Formula  Space group  Case  Theory  Remark  Result  experimental value
PdSn  Pnma  -  r2SCAN meta-GGA  -  modulus of elasticity in shear 40 GPa  -
O4 Sc2 Y1 (130) surface  Cmcm, no. 63  -  r2SCAN meta-GGA  on (130), next to Sc  E$_{a}$(H$_{2}$* dissociation, r2SCAN) 0.11 eV; TS energy for H$_{2}$ bond scission calculated with the r2SCAN meta-GGA -0.01 eV  -
Ba1 Sr3  Pm$\bar{3}$m, no. 221  -  GGA-PBEsol  -  compression modulus 12 GPa  -
La1 O9 V3 (101) surface  P2$_{1}$/m, no. 11  -  r2SCAN meta-GGA  -  surface energy 0.53 J m⁻²  -
Al1 Hf2 Zn3  Pmm2, no. 25  -  r2SCAN meta-GGA  -  modulus of elasticity in shear 88 GPa; Young modulus 214 GPa  -
Pt5 Ta1 Ti2  Ibam, no. 72  -  r2SCAN meta-GGA  -  cell volume per atom 15.7 Å3/atom  -
Ga1 O6 Y3  Cmc2$_{1}$, no. 36  -  G0W0 from r2SCAN  -  calculated G0W0 band gap 6.03 eV  band gap 5.49 eV (powder, UV-visible absorption)
Ge1 Hg1 K2 Te4 (110) surface  I$\bar{4}$2m, no. 121  -  r2SCAN meta-GGA  perhaps lowered by a distortion  surface energy 0.51 J m⁻²  -
Co3 Fe2 Ga1  P$\bar{3}$m1, no. 164  -  r2SCAN meta-GGA  -  E$_{f}$ -0.25 eV atom⁻¹  -
S3 Sr2 Zn1  Pnma, no. 62  -  r2SCAN meta-GGA  -  mass per unit volume 3.94 g/cm3; E$_{compound}$ − E$_{competing}$ phases 36 meV atom⁻¹; energy of cohesion 4.24 eV atom⁻¹  -
Ir3 Si5  P2$_{1}$/c, no. 14  substitutional vanadium impurity at the iridium site  the study of a defect (r2SCAN, against HSE06's band edges)  -  energy of formation of the defect with the Fermi energy at the gap centre, in the growth limit that favours it 0.88 eV  -
Mo1 P8 S16 Se7 Zn8  Cm, no. 8  -  G0W0 with spin-orbit coupling  -  calculated E$_{g}$ 1.16 eV  -
CsPrHgTe3  Cmcm  neutral Hg vacancy  r2SCAN+rVV10  4f moments left out  M$_{tot}$(with vacancy) − M$_{tot}$(pristine) 0.00 Bohr magnetons  -
Cs3 O4 Ta1  Pnma, no. 62  -  r2SCAN meta-GGA  -  cell volume per atom 25.0 Å3/atom  -
Sr2In3Al  P3m1  -  r2SCAN meta-GGA  -  compression modulus 41 GPa  -
ScIr2Ga7  I4/mmm  -  r2SCAN+rVV10  -  E$_{f}$ -0.50 eV atom⁻¹  -